First-principles data

Formula, Space group, System, Theory, Atomic volume [A^3/atom], experimental value
SnTeSe, Pmn2_1, -, SG4, 29.3, -
Ga6AlSb7, R3m, -, DFT (LDA), 27.9, -
Al2BP2As, I-4m2, -1.6% isotropic strain within the (001) plane, PET-OMat-S (machine-learned potential), 18.0, -
Cs6OTe2, Fm-3m, -, DFT-PBEsol, 40.9, -
tungstenite (WS2), P6_3/mmc, -, rev-vdW-DF2, 18.0, volume 17.68 Å³/atom (diffraction)
Ca2CuAl3, R-3m, -, DFT (LDA), 18.8, -
AuInAg, R-3m, -, DFT-r2SCAN, 22.1, -
BaY2O2, I4/mmm, -, DFT-r2SCAN, 29.1, -
Fr2AgBiBr2Cl4, I4/mmm, -, DFT-PBEsol, 32.3, -
ordered Ga0.25In0.75Sb0.75As0.25, Pmm2, -, LAK, 33.9, -
ScTiB4, P6/mmm, "m/n superlattice, m = 1, n = 1", DFT (LDA), 8.9, -
Hf2TiTe6, P-3m1, -, rVV10, 30.2, -